wurtzite magnesium telluride (P6₃mc), -2% uniaxial deformation along [112̄0] by PET-MAD-S 1.6 (machine-learned potential) → average volume per atom 33.6 Å^3/atom [experiment: unstrained MgTe (P63mc): volume 33.00 Å³/atom (diffraction)]
zirconium digermanide (Fddd), at the lattice parameters of TaGe₂ by r2SCAN meta-GGA → computed band-gap energy 0.00 eV [experiment: unstrained ZrGe2 (oC12 (ZrSi2), Cmcm): band gap 0 eV (a metal, no gap)]